Compound & Space group & Method & Remark & Result & measured \\
\hline
SrMn$_{2}$Ge & P4/nmm, no. 129 & DFT (r2SCAN) & - & maximum local magnetic moment 4.03 Bohr magnetons; saturation magnetization 0.24 T; magnitude of the spin polarisation of the Fermi-level density of states 41 %; energy by which FM order is favored over the best competing order -215 meV per magnetic atom & - \\
CrTi$_{2}$N$_{3}$ & Immm, no. 71 & DFT-PBEsol & - & maximum local magnetic moment 1.76 Bohr magnetons; saturation magnetization 0.39 T; magnitude of the spin polarisation of the Fermi-level density of states 21 %; energy by which FM order is favored over the best competing order 18 meV per magnetic atom & - \\
Cr$_{2}$InAs$_{3}$ & P-3m1, no. 164 & r2SCAN+rVV10 & - & maximum local magnetic moment 3.02 Bohr magnetons; saturation magnetization 0.00 T; magnitude of the spin polarisation of the Fermi-level density of states 0.00 %; energy by which FM order is favored over the best competing order -45 meV per magnetic atom & - \\
Ti2CuAl3 & P63/mmc & DFT (r2SCAN) & - & maximum local magnetic moment 0.67 Bohr magnetons; saturation magnetization 0.22 T; magnitude of the spin polarisation of the Fermi-level density of states 37 %; energy by which FM order is favored over the best competing order 18.2 meV per magnetic atom & - \\
Zr6AlGe & F4132 & DFT (r2SCAN) & - & maximum local magnetic moment 0.11 Bohr magnetons; saturation magnetization 0.09 T; magnitude of the spin polarisation of the Fermi-level density of states 9 %; energy by which FM order is favored over the best competing order 5 meV per magnetic atom & - \\
Mn3Al2B & P4132 & DFT (r2SCAN) & - & maximum local magnetic moment 2.58 Bohr magnetons; saturation magnetization 1.25 T; magnitude of the spin polarisation of the Fermi-level density of states 10 %; energy by which FM order is favored over the best competing order 6 meV per magnetic atom & - \\
Cu3MgGe4O12 & Pmma & r2SCAN+U & - & maximum local magnetic moment 0.73 Bohr magnetons; saturation magnetization 0.00 T; energy by which FM order is favored over the best competing order -14 meV per magnetic atom & - \\
Ti$_{3}$AuSb$_{5}$ & P4/mbm, no. 127 & r2SCAN+rVV10 & the magnetic order is undecided & maximum local magnetic moment 0.33 Bohr magnetons; saturation magnetization 0.00 T; magnitude of the spin polarisation of the Fermi-level density of states 0.00 %; energy by which FM order is favored over the best competing order -1 meV per magnetic atom & - \\
ZrRuF$_{8}$ & C2/c, no. 15 & r2SCAN+rVV10 & - & maximum local magnetic moment 1.05 Bohr magnetons; saturation magnetization 0.00 T; energy by which FM order is favored over the best competing order -1 meV per magnetic atom & - \\
MnRh3Sb4 & P63/mmc & r2SCAN+rVV10 & - & maximum local magnetic moment 3.92 Bohr magnetons; saturation magnetization 0.00 T; magnitude of the spin polarisation of the Fermi-level density of states 0.00 %; energy by which FM order is favored over the best competing order -27 meV per magnetic atom & - \\
Ni$_{2}$InAlO$_{5}$ & P2$_{1}$/m, no. 11 & r2SCAN+U & - & maximum local magnetic moment 1.67 Bohr magnetons; saturation magnetization 0.00 T; energy by which FM order is favored over the best competing order -94 meV per magnetic atom & - \\
CuV$_{4}$O$_{11}$ & Cm, no. 8 & r2SCAN+U & the magnetic order is undecided & maximum local magnetic moment 0.72 Bohr magnetons; saturation magnetization 0.06 T; energy by which FM order is favored over the best competing order 0.0 meV per magnetic atom & - \\
MnCo$_{2}$Sn$_{3}$ & Cmmm, no. 65 & DFT (r2SCAN) & - & maximum local magnetic moment 3.32 Bohr magnetons; saturation magnetization 0.00 T; magnitude of the spin polarisation of the Fermi-level density of states 0.00 %; energy by which FM order is favored over the best competing order -10 meV per magnetic atom & - \\
ScV$_{2}$Ge & Cmcm, no. 63 & DFT (r2SCAN) & - & maximum local magnetic moment 1.57 Bohr magnetons & - \\
V2MoO7 & Fmmm & r2SCAN+U+rVV10 & - & maximum local magnetic moment 0.72 Bohr magnetons; saturation magnetization 0.00 T; energy by which FM order is favored over the best competing order -5 meV per magnetic atom & - \\
FePO$_{4}$ (iron phosphate) & C222$_{1}$, no. 20 & r2SCAN+U & - & maximum local magnetic moment 3.85 Bohr magnetons; saturation magnetization 0.00 T; energy by which FM order is favored over the best competing order -16 meV per magnetic atom & FePO4 (Pnma): ordered moment 4.15 μB (for Fe, at 2 K, by neutron diffraction, on a powder) \\
Co$_{2}$Fe$_{2}$VO$_{6}$(PO$_{4}$) & C2, no. 5 & r2SCAN+U & - & maximum local magnetic moment 3.95 Bohr magnetons; saturation magnetization 0.00 T; energy by which FM order is favored over the best competing order -74 meV per magnetic atom & - \\
MnFeSe$_{2}$ & I-42d, no. 122 & hybrid DFT (HSE06) & - & maximum local magnetic moment 4.40 Bohr magnetons; saturation magnetization 0.12 T; energy by which FM order is favored over the best competing order -98 meV per magnetic atom & - \\
MnFeHfN$_{3}$ & P2$_{1}$/m, no. 11 & DFT (r2SCAN) & - & maximum local magnetic moment 3.51 Bohr magnetons; saturation magnetization 0.00 T; magnitude of the spin polarisation of the Fermi-level density of states 0.00 %; energy by which FM order is favored over the best competing order -197 meV per magnetic atom & - \\
Li6Mn9Rh7O32 & R-3m & r2SCAN+U & the magnetic order is undecided & maximum local magnetic moment 2.74 Bohr magnetons; saturation magnetization 0.53 T; magnitude of the spin polarisation of the Fermi-level density of states 100 %; energy by which FM order is favored over the best competing order 3 meV per magnetic atom & - \\
Y2Ni2S5 & P3 & r2SCAN+rVV10 & - & maximum local magnetic moment 1.27 Bohr magnetons; saturation magnetization 0.00 T; magnitude of the spin polarisation of the Fermi-level density of states 100 % & - \\
Mn$_{2}$Fe$_{3}$NiGe$_{2}$ & P-4m2, no. 115 & DFT (r2SCAN) & - & maximum local magnetic moment 3.51 Bohr magnetons; saturation magnetization 0.24 T; magnitude of the spin polarisation of the Fermi-level density of states 12 %; energy by which FM order is favored over the best competing order -10.8 meV per magnetic atom & - \\
TcFeRuSi & F-43m, no. 216 & DFT (r2SCAN) & - & maximum local magnetic moment 2.92 Bohr magnetons; saturation magnetization 0.00 T; magnitude of the spin polarisation of the Fermi-level density of states 0.00 %; energy by which FM order is favored over the best competing order -22 meV per magnetic atom & - \\
SrFe2SiO5 & P21/c & r2SCAN+U & - & maximum local magnetic moment 3.33 Bohr magnetons; saturation magnetization 0.00 T; energy by which FM order is favored over the best competing order -44 meV per magnetic atom & - \\